Computed values

- Ni3In2Se2 shandite, under an applied pressure of 8 GPa: SevenNet-0 (machine-learned potential) (remark: without LO-TO splitting) maximum zone-center phonon frequency (no LO-TO splitting) 338 cm-1
- Hf3AlN2 (Immm): r2SCAN (remark: without LO-TO splitting) maximum zone-center phonon frequency (no LO-TO splitting) 543 cm-1
- GaBNAs (P-6m2), +1% biaxial strain in the (0001) plane, other dimensions held: LDA (VWN) (remark: doubtful: the gap is so narrow that the bands may be crossed or inverted) calculated minimum vertical band gap 0.304 eV
- ordered In0.75Ga0.25Sb (P-43m): BEEF-vdW mean atomic volume 35.7 Å^3/atom
- AgCuGa2Te3S (Cm): r2SCAN average distance from Te to its 4 nearest neighbors 2.662 Å, average distance from S to its 4 nearest neighbors 2.375 Å
- K6B2AsP3 (P1): HISS calculated band gap 2.54 eV
- Cs3TeO4F (P-43m), +3% biaxial strain parallel to (111), zero out-of-plane strain: r2SCAN calculated minimum vertical band gap 3.811 eV
- MgSnF6 (R-3): HISS calculated minimum vertical band gap 9.103 eV
- HfRhPtMg (I-4m2): PBEsol bulk modulus K 173 GPa
- MgTiPtCu (F-43m): r2SCAN+SOC electronic density of states near the Fermi level (within about 0.2 eV) 0.724 states/eV per atom, mean magnitude of the group velocity on the Fermi surface 3.213 10⁵ m/s
- Ti4NiAg (P4/mmm): MACE-MPA-0 (machine-learned potential) mean atomic volume 16.0 Å^3/atom
- KMgCuS2 (P2/c), +4.5% shear strain between [001] and [010]: DD-RSH-CAM calculated band gap 4.87 eV
- vacancy-ordered double perovskite Rb2TeBr6 (Fm-3m): HSE06@PBE calculated band gap 2.58 eV; vs experimental value: optical gap 2.07 eV (powder, UV-visible absorption edge)
- Sn2F3Br (Cmcm): PBEsol (remark: without LO-TO splitting) maximum zone-center phonon frequency (no LO-TO splitting) 408 cm-1
- HfIrCu (Cmcm): rVV10 electronic density of states near the Fermi level (within about 0.2 eV) 0.555 states/eV per atom
- Mg5OSe4 (I-4m2): LDA effective mass of electrons 0.17 mₑ